Simulation summary

Ga8C [P21]; r2SCAN meta-GGA; density: 5.60 g/cc; E_hull (compound itself excluded from the hull): 45 meV per atom; cohesion energy: 3.32 eV per atom; density of states at the Fermi level: 0.18 per eV per atom
(011) triclinic CdBr₂Cl₃ surface [P1̄, no. 2]; r²SCAN+rVV10; surface energy σ: 0.2 J m⁻²
monoclinic Ag₂CdGeO₄ [P2/c, no. 13]; r2SCAN meta-GGA; net magnetic moment μ: 0.0 μB per atom
triclinic TiNb₂O₅ [P1̄, no. 2]; r²SCAN+U; largest atom-resolved magnetic moment: 0.58 μB; spontaneous magnetization: 0.00 T; ferromagnetic stabilization energy relative to the lowest competing magnetic order: -2 meV per magnetic atom
monoclinic Li₂Zn₃P₂H₂ [P2₁, no. 4]; r2SCAN meta-GGA; cell volume per atom: 15 Å³ per atom
triclinic CsPbVSe₄ [P1̄, no. 2]; HSE06 hybrid DFT; calculated VBM–CBM gap: 2.1 eV
tetragonal NiFeN [P4/mmm, no. 123]; r2SCAN meta-GGA; bulk modulus B: 200 GPa
ZnFe2GeN4 [Pmn21]; r2SCAN meta-GGA; formation enthalpy: -0.2 eV per atom
SiN2O7 [P-1]; r²SCAN+rVV10; density: 2.17 g/cc; E_hull (compound itself excluded from the hull): 22 meV per atom; cohesion energy: 4.48 eV per atom
tetragonal KAgFeF₆ [I4̄, no. 82]; r²SCAN+U; density: 3.74 g/cc; E_hull (compound itself excluded from the hull): 34 meV per atom
rhombohedral Li₂HfTeO₆ [R3, no. 146]; HSE06 hybrid DFT; calculated VBM–CBM gap: 5.1 eV [observed: band gap = 3.98 eV (powder)]
rhombohedral B₃PS₂ [R3m, no. 160]; HSE06 hybrid DFT; calculated direct band gap: 3.59 eV
rhombohedral Ho₈Ir₂₄B₅ [R3̄m, no. 166]; r2SCAN meta-GGA; bulk modulus B: 246 GPa
α-Ti₂O₃; HSE06 hybrid DFT; calculated direct band gap: 1.85 eV; density: 4.53 g/cc; E_hull (compound itself excluded from the hull): 26 meV per atom [observed: density = 4.6 g/cm³ (trigonal)]
orthorhombic BiScSe₃ [Fddd, no. 70]; r²SCAN+rVV10; cell volume per atom: 28 Å³ per atom
Cu2MnAl Heusler alloy [Fm-3m], (110) surface; r2SCAN meta-GGA; surface energy σ: 1.6 J m⁻²